Simulation summary

PET-OMAD-S (machine-learned potential) predicts that CsRbMg₂Sb₂ (P4mm) (remark: without LO-TO splitting) has a highest zone-center phonon frequency of 248 cm-1.
PET-OMat-S (machine-learned potential) gives CsScSe2 (R3m) a lowest optical phonon at the zone centre (negative if imaginary) of 57.11 cm⁻¹.
PET-OMat-S (machine-learned potential) gives PdNi₄ (I4/m) a volume of 11.8 Å³/atom.
vdW-DF3-opt2 predicts that Rb2ZrClI3Br2 (Cm) has a calculated smallest direct gap of 1.859 eV.
HISS+SOC gives Ti3MoN4 (P-6m2) (on the lattice of W3MoN4) a calculated band gap of 0.00 eV.
PBEsol gives TiSi₃C₄ (Amm2) ((001) biaxial strain, ε = -1%) an energy relative to the unstrained cell of 2.366 meV/atom and a mean in-plane stress, positive in tension of -3.419 GPa.
HSE12s gives Sr₂Cu₂In (Immm) a volume of 26.6 Å³/atom.
r2SCAN predicts that Cu2ZnSiSe2Te2 (Fmm2) has a calculated band gap of 0.35 eV.
PBEsol gives K₂TlPO₄ (Imm2) (remark: without LO-TO splitting) a highest zone-center phonon frequency of 992 cm-1.
HSE06 predicts that Ca₂Pd₄SiGeBi₂ (Amm2) has a volume of 21.5 Å³/atom.
r2SCAN gives InAgCu2Sn8 (I4/mmm) a formation energy of 0.13 eV/atom.
HSE06+D3 gives CIN (R3m) (remark: without LO-TO splitting) a highest zone-center phonon frequency of 2309 cm-1. As measured, it has a highest zone-centre phonon of 2172 cm⁻¹ (78 K, Raman).
r2SCAN+SOC predicts that Ni5AuSn6 (R-3) (-2.25% biaxial strain in the (0001) plane, other dimensions held) has a calculated band gap of 0.00 eV.
r2SCAN predicts that MgMnC₂O₆ (R3̄) ((101̄0) biaxial strain, ε = -0.5%) (remark: without LO-TO splitting) has a highest zone-center phonon frequency of 1446 cm-1.
r2SCAN predicts that IrAgCu3 (Cm) (+3.6% biaxial strain in the (001) plane, other dimensions held) has a mean distance to the nearest neighbour of 2.622 Å, a shortest distance from Ag to its first shell of neighbours of 2.775 Å and a longest distance from Ag to its first shell of neighbours of 2.800 Å.
r2SCAN+D3(BJ) gives TiPt₂S₃Se₃ (Cm) ((001) biaxial strain, ε = -2.25%) (remark: without LO-TO splitting) a highest zone-center phonon frequency of 411 cm-1.
mTASK gives TiSiO₄ (I4̄m2) (remark: doubtful) a hole mass (harmonic mean over directions) of 1.676 m_e.
WC predicts that RbAu₃Te₂ (P3̄m1) (remark: doubtful: it relaxed to a cell whose proportions differ from the given one's by over 8%; without LO-TO splitting) has a highest zone-center phonon frequency of 216 cm-1.
LDA gives BaAuIn (P6̄m2) a volume of 28.9 Å³/atom.
r2SCAN predicts that Rb₂MgI₄ (I4/mmm) has a mean electronic relative permittivity of 3.122, a long-wavelength refractive index (mean over directions) of 1.767 and a birefringence (extraordinary less ordinary index) of -0.027.
PBEsol gives ordered Sn₀.₇₅Si₀.₂₅O₂ (R3̄) an elastic constant C13 of 117.4 GPa, an elastic constant C33 of 451.9 GPa, an elastic constant C44 of 97.03 GPa, a Poisson's ratio (Hill average) of 0.287, a longitudinal speed of sound in a polycrystal of 7.446 km/s and a transverse speed of sound in a polycrystal of 4.071 km/s.
r2SCAN predicts that Ti2SiO6 (C2) has a density of 2.502 g/cm³, a mean distance to the nearest neighbour of 1.705 Å, a lattice constant a of 9.005 Å, a lattice constant b of 5.538 Å, a lattice constant c of 5.852 Å and a β of the conventional cell of 91.37 °.
PET-OMAD-S (machine-learned potential) predicts that hcp Ag (shear strain of +2.25% between the [112̄0] and [0001] directions) has an energy relative to the unstrained cell of 0.979 meV/atom and a shear stress of 0.779 GPa.
LDA gives Mg₂GeO₄ (Fd3̄m) a mean electronic relative permittivity of 3.326, a long-wavelength refractive index (mean over directions) of 1.824 and a birefringence (extraordinary less ordinary index) of 0.000. Experimentally, it has a refractive index of 1.769 (powder, at 589 nm, grain immersion in white light).